Computed values

compound	space group	theory	volume [Å³ per atom]	expt.
Al₂TeSe₂	Cc	r2SCAN+rVV10	26.9	-
TaSe₂	P6̄2c	r2SCAN+rVV10	23.1	TaSe2 (P63/mmc): volume 21.67 Å³/atom (diffraction)
Au	Cmcm	r2SCAN+D4	17.5	Au (Fm-3m): volume 16.96 Å³/atom (diffraction)
ReC	Pm-3m	r²SCAN	11.6	-
SbSeBr	R3m	r2SCAN+rVV10	30.2	-
K₇La₅H₂O₁₀	C2/m	r²SCAN	18.9	-
Ni2Rh3Si3	Pbam	r²SCAN	12.5	-
W4BeB4	Cmcm	r²SCAN	10.0	-
MnAu6Al2	P-62m	r²SCAN	16.6	-
Sc6WC6	R-3	r²SCAN	13.3	-
Cs₃K₉B₂₄O₄₀Br₄	Cm	r²SCAN	13.5	-
Tl₁₃Sb₅O₂	P2/c	r2SCAN+rVV10	27.9	-
Ni₂SiP	Pnma	r²SCAN	12.4	-
In₂VO₅	Pna2₁	r2SCAN+U	11.7	In2VO5 (Pnma): volume 11.62 Å³/atom (diffraction)
TiTeO₅	P2₁/c	r²SCAN	11.1	-
MgFeRh2	Fm-3m	r²SCAN	13.9	-